{"formula": "delafossite copper scandium oxide", "sg": "R-3m, no. 166", "xc": "PET-OMAD-S (machine-learned potential)", "Voigt–Reuss–Hill shear modulus [GPa]": 31.96, "Young's modulus (Voigt–Reuss–Hill average) [GPa]": 89.24, "single-crystal elastic constant C11 [GPa]": 202.5, "single-crystal elastic constant C12 [GPa]": 77.65, "single-crystal elastic constant C13 [GPa]": 102.8, "single-crystal elastic constant C33 [GPa]": 378.9}
{"formula": "B1 sodium bromide", "case": "+2% biaxial strain in the (111) plane", "xc": "PET-MAD-S 1.6 (machine-learned potential)", "atomic volume [Å³ per atom]": 26.9, "measured": "unstrained NaBr (Fm-3m): volume = 26.64 Å³/atom (diffraction)"}
{"formula": "Zr₂TiB₆", "sg": "R-3m, no. 166", "xc": "PET-OMAD-S (machine-learned potential)", "isotropic aggregate V_S [km s⁻¹]": 6.100, "Debye temperature (elastic) [K]": 939.4}
{"formula": "B2 PdCu", "sg": "Pm-3m", "case": "+2% uniaxial strain along [110]", "xc": "DFT (PBEsol)", "calculated band gap [eV]": 0.00, "measured": "unstrained PdCu (Pm-3m): band gap = 0 eV (metallic, no gap)"}
{"formula": "cubic vanadium carbide", "xc": "PET-OMAD-S (machine-learned potential)", "Voigt–Reuss–Hill shear modulus [GPa]": 177.5, "Young's modulus (Voigt–Reuss–Hill average) [GPa]": 440.5, "single-crystal elastic constant C11 [GPa]": 587.2, "single-crystal elastic constant C12 [GPa]": 131.8, "single-crystal elastic constant C44 [GPa]": 150.1, "isotropic Poisson ratio (VRH)": 0.241, "measured": "shear modulus = 157 GPa (298 K), Young's modulus = 422 GPa, Poisson's ratio = 0.22 (298 K)"}
{"formula": "copper", "case": "-0.8% biaxial strain in the (001) plane", "xc": "EAM (force field)", "atomic volume [Å³ per atom]": 11.8, "measured": "unstrained Cu (Fm-3m): volume = 11.50 Å³/atom (diffraction)"}
{"formula": "Mo2GeSi3", "sg": "P4mm", "xc": "DFT (PBEsol)", "atomic volume [Å³ per atom]": 13.7}
{"formula": "B1 sodium fluoride", "case": "+1% uniaxial strain along [111]", "xc": "r2SCAN+D3(BJ)", "atomic volume [Å³ per atom]": 12.0, "measured": "unstrained NaF (Fm-3m): volume = 12.44 Å³/atom (303 K, diffraction)"}
{"formula": "HfTiSi", "sg": "R3m, no. 160", "xc": "DFT (PBEsol)", "atomic volume [Å³ per atom]": 18.6}
{"formula": "NbMoCo₆", "sg": "P-6m2, no. 187", "xc": "DFT (PBE)", "D(E) averaged from about 0.2 eV below to about 0.2 eV above E_F [states/eV per atom]": 1.043}
{"formula": "hexagonal LiO", "sg": "P63/mmc", "xc": "HSEsol", "calculated direct gap E_g,dir [eV]": 4.355, "measured": "optical gap = 3.0 eV (powder, 295 K, UV/Vis diffuse reflectance)"}
{"formula": "Zr₂Ag", "sg": "I4/mmm, no. 139", "case": "-0.75% biaxial strain in the (001) plane", "xc": "AM05", "D(E) averaged from about 0.2 eV below to about 0.2 eV above E_F [states/eV per atom]": 0.659, "average Fermi velocity [10⁵ m/s]": 4.094, "E_strained − E_unstrained [meV/atom]": 0.629, "mean in-plane normal stress in the tension-positive convention [GPa]": -0.493}